First-principles data

Task: estimate the HSE06@PBE result for Li2HfWO6 in No. 146 (uniaxially strained by +1.2% along [0001]).
Answer: theoretical smallest direct gap 4.899 eV

Measurements on Cs2PtCl6 (Fm-3m) find an optical gap of 2.16 eV (powder).
Q: What does r2SCAN give for vacancy-ordered double perovskite Cs2PtCl6 in No. 225?
A: The theoretical smallest direct gap is 2.305 eV.

In the lab, unstrained GaInO3 (β-Ga2O3 type, C2/m) shows a band gap of 3.3 eV (approximate).
Q: What does HSE06@PBE give for GaInO3 in R32 (-0.75% uniaxial strain along [0001])?
A: The theoretical smallest direct gap is 3.413 eV.

Q: What does HSE06@PBE give for ordered Sn0.125Si0.875C in No. 6 (+4.5% shear, axes [010] and [100])?
A: The theoretical smallest direct gap is 2.500 eV.